DFT results

When AlN3SiSr (P21, monoclinic) is calculated with HSE06, the theoretical band gap E_g is 4.62 eV. We ran PBE on TiV2S3 (P63/mmc) and found that its net spin moment is 0.00 μB per atom. When FeRuSiZn (I-4m2, tetragonal) is calculated with r2SCAN, the volume per atom is 12.4 A^3/atom. When Rb2Au3 (R-3m) is calculated with r2SCAN, the volume per atom is 29.6 A^3/atom. Measurements on Rb2Au3 (Immm) find a volume of 28.51 Å³/atom (diffraction). We ran r2SCAN on CrMnSe2 (Pnnm, orthorhombic) and found that its volume per atom is 19.4 A^3/atom. We ran HSE06 on Pb(OH)2 (Aea2) and found that its theoretical band gap E_g is 3.77 eV. When hcp nickel (P63/mmc, hexagonal) is calculated with r2SCAN, the calculated density is 9.24 g/cm3, the energy above the convex hull of competing phases is 47 meV/atom, the cohesive energy E_c is 4.61 eV/atom and the N(E_F) is 1.53 per eV per atom. In the lab, Ni (Fm-3m) shows a cohesive energy of 4.46 eV per atom. In the lab, Ni (α) shows a density of 8.9 g/cm³ (293 K). When AcLiO4Ti (P4/nmm, tetragonal) is calculated with r2SCAN, the volume per atom is 12.8 A^3/atom. When Ca3Ga4Ni4 (I-43m, cubic) is calculated with r²SCAN+rVV10, the calculated density is 5.41 g/cm3, the energy above the convex hull of competing phases is -34 meV/atom, the cohesive energy E_c is 3.99 eV/atom and the N(E_F) is 0.40 per eV per atom. When PbBr2 (lead(II) bromide) (Cmce, orthorhombic) is calculated with PBE, the net spin moment is 0.00 μB per atom. When half-Heusler AuMnSb is calculated with r2SCAN, the volume per atom is 22.0 A^3/atom. Measurements on it find a volume of 21.58 Å³/atom (diffraction). We ran r²SCAN+U on Cr2F6Rb (Imma, orthorhombic) and found that its net spin moment is 0.00 μB per atom. When Co9S8 (nonacobalt octasulfide) (Fm-3m, cubic) is calculated with r2SCAN (remark: the magnetic order is undecided), the maximum local magnetic moment is 0.23 μ_B, the saturation magnetic polarisation J_s is 0.00 T, the spin polarization ratio at the Fermi energy (absolute value) is 0.0 % and the E(lowest non-FM order) − E(FM) is -0.2 meV per magnetic atom. We ran r2SCAN on CuGeMn (P4/nmm, tetragonal) and found that its calculated density is 7.33 g/cm3, its cohesive energy E_c is 3.79 eV/atom and its N(E_F) is 0.306 per eV per atom. When thallium indium disulfide-II is calculated with r²SCAN+rVV10, the calculated density is 6.69 g/cm3, the energy above the convex hull of competing phases is -41 meV/atom and the cohesive energy E_c is 3.50 eV/atom. We ran r2SCAN on LaN2Pr (P3m1, trigonal) and found that its E_form is -1.49 eV/atom. We ran r2SCAN on Co2H2Li (P-3m1, trigonal) (remark: the magnetic order is undecided) and found that its maximum local magnetic moment is 1.66 μ_B, its saturation magnetic polarisation J_s is 1.06 T, its spin polarization ratio at the Fermi energy (absolute value) is 76 % and its E(lowest non-FM order) − E(FM) is 0.7 meV per magnetic atom. When Au2BiIn2 (P63/mmc, hexagonal) is calculated with r2SCAN, the net spin moment is 0.00 μB per atom. We ran HSE06 on F6SnTl2 (P-3m1, trigonal) and found that its theoretical band gap E_g is 5.78 eV. We ran r2SCAN on AlLaNi4 (Cmmm, orthorhombic) and found that its net spin moment is 0.00 μB per atom. When Li6NH3 (Pm-3n) is calculated with PBE, the volume per atom is 12.0 A^3/atom. We ran r2SCAN on CsVI3 (P63/mmc) and found that its maximum local magnetic moment is 2.63 μ_B, its saturation magnetic polarisation J_s is 0.00 T and its E(lowest non-FM order) − E(FM) is -69 meV per magnetic atom. Measurements on it find an ordered moment of 1.6 μB (CsNiCl3 type, for V, extrapolated to 0 K). When CCo2MnNi (P4/mmm, tetragonal) is calculated with r2SCAN, the volume per atom is 10.7 A^3/atom. When Bi2O2(TeO3) (P21) is calculated with r²SCAN+D3, the calculated density is 8.29 g/cm3 and the energy above the convex hull of competing phases is 28 meV/atom. As measured, Bi2O2(TeO3) (smirnite, Aem2) has a density of 7.78 g/cm³ (specific gravity).